Calculated properties

| Compound | Symmetry | System | Method | Remark | Result | expt. |
|---|---|---|---|---|---|---|
| Cu8Ga | I4/mmm, tetragonal | - | optPBE-vdW | - | formation enthalpy -0.03 eV/atom | - |
| MoAs2 | C2/m | +0.8% biaxial strain in the (001) plane | DFT (PBEsol) | - | average volume per atom 16.7 Å3/atom | unstrained MoAs2 (C2): volume = 16.77 Å³/atom (diffraction) |
| Rb4HClBr2 | P2/m, monoclinic | - | DFT (r2SCAN) | doubtful | harmonic average of the effective mass of holes over crystal directions 4.984 mₑ | - |
| TiAg3Te4 | P-43m, cubic | - | DFT (PBEsol) | - | N(E) within ~0.2 eV of EF 0.909 states/eV per atom; Voigt–Reuss–Hill shear modulus 3.53 GPa; polycrystalline Young's modulus (Hill) 9.85 GPa; elastic tensor component C11 28.15 GPa; elastic tensor component C12 9.34 GPa; elastic tensor component C44 1.57 GPa | - |
| BaSrAuAg | F-43m, cubic | - | MS2 | - | N(E) within ~0.2 eV of EF 0.722 states/eV per atom; avg. Fermi velocity vF 5.203 10⁵ m/s | - |
| In3AlP4 | R3m | +2.25% shear strain between [11-20] and [0001] | DFT (PBEsol) | doubtful | εs 13.0 | - |
| Zr5Al | Cmmm | on the lattice of Zr5In | hybrid DFT (HSE06) | - | min. optical phonon freq. at Γ (imag. as negative) 103.6 cm-1 | - |
| ordered Hf0.5Zr0.5PtSe2Te2 | Cm, monoclinic | - | r²SCAN+D3(BJ) | - | average distance between Hf and its 6 nearest neighbours 2.775 Å; average distance between Zr and its 6 nearest neighbours 2.796 Å | - |
| ordered Mg0.25Zn0.75O | P-43m, cubic | - | HLE17 | - | calculated minimum direct energy gap 2.860 eV | Mg0.25Zn0.75O (alloy, wurtzite, P63mc): band gap = 3.8 eV (film, 300 K, optical absorption) |
| LaPdGe | I41md, tetragonal | - | DFT (r2SCAN) | - | N(E) within ~0.2 eV of EF 0.549 states/eV per atom | - |
| SrIrGe3 | I4mm, tetragonal | lattice fixed to that of SrNiGe3 | DFT (r2SCAN) | - | resistivity ρ at 300 K 23.3 micro-ohm cm | - |
| ordered Ta0.5Nb0.5BiO5 | Amm2, orthorhombic | - | hybrid DFT (HSE06) | - | compression modulus 72 GPa | - |
| Cu2CdSiS4 | Pc, monoclinic | lattice fixed to that of Cu2ZnSiS4 | DFT (PBEsol) | - | min. optical phonon freq. at Γ (imag. as negative) 45.92 cm-1 | - |
| ordered In0.5Al0.5P0.25Sb0.5As0.25 | C2, monoclinic | lattice fixed to that of Ga2Al2PSb2As | PET-OMAD-S (machine-learned potential) | without LO-TO splitting | ω_max(Γ) 454 cm-1 | - |
| IrRh3 | Pmmm, orthorhombic | - | hybrid DFT (HSE06) | - | average volume per atom 13.6 Å3/atom | - |
| KTaF6 | Fm-3m | on the lattice of RbTaF6 | DFT (r2SCAN) | - | mean nearest-neighbour distance 2.023 Å | - |